First-principles data

| compound | symmetry | case | method | remark | result | experiment |
|---|---|---|---|---|---|---|
| ScNbO4 | Cmmm | - | HSE06 | - | electron effective mass m* 0.85 m_e | - |
| BiNi₂GaO₆ | #146 | ε_biax = -1.2% in the (11-20) plane | MACE-MPA-0 (machine-learned potential) | - | atomic volume 11.1 Å³ per atom | - |
| USn | #166 | +0.8% axial strain in the [0001] direction | PBEsol | - | average DOS within approximately ±0.2 eV of the Fermi level 2.180 states/eV per atom; mean Fermi speed 2.380 10⁵ m/s; spin polarisation near the Fermi level 55.72 %; largest local magnetic moment (spin contribution) 1.759 Bohr magnetons; energy relative to the unstrained structure 0.819 meV per atom; tension-positive uniaxial stress 1.500 GPa | - |
| Mn₇Os | #139 | - | SevenNet-0 (machine-learned potential) | without LO-TO splitting | highest optical phonon frequency at Γ 263 cm⁻¹ | - |
| 1T-titanium disulfide | #164 | strained +4.5% in shear between [1-100] and [11-20] | rev-vdW-DF2 | - | calculated energy gap 0.00 eV | TiS2 (P-3m1): band gap = 0.3 eV (give or take 0.1, an indirect gap, at an unstated temperature, by angle-resolved photoemission, on a nearly stoichiometric sample) |
| Ga₆As₅Sb | #156 | - | GFN1-xTB (tight binding) | - | lowest q = 0 optical phonon frequency ν_opt (minus sign if imaginary) 25.23 cm⁻¹ | - |
| NiSnPd₃Al | #187 | - | PET-OMat-S (machine-learned potential) | - | atomic volume 15.4 Å³ per atom | - |
| MnFe2Zn | P4/mmm | - | TASK | - | total magnetic moment per atom 1.17 μB/atom | - |
| NbCoNiAl | #215 | - | MS-B86bl | doubtful | average DOS within approximately ±0.4 eV of the Fermi level 0.530 states/eV per atom | - |
| LiH3N3C3Se3Cl | R3m | - | HSE06+D3 | - | calculated energy gap 1.99 eV | - |
| SnSi₃C₂Ge₂ | #8 | under 1.5 GPa | SCAN | - | average DOS within approximately ±0.2 eV of the Fermi level 0.225 states/eV per atom | - |
| La₂MnZnAs₂O₂ | #115 | - | PBEsol | - | formation enthalpy -1.90 eV atom⁻¹ | - |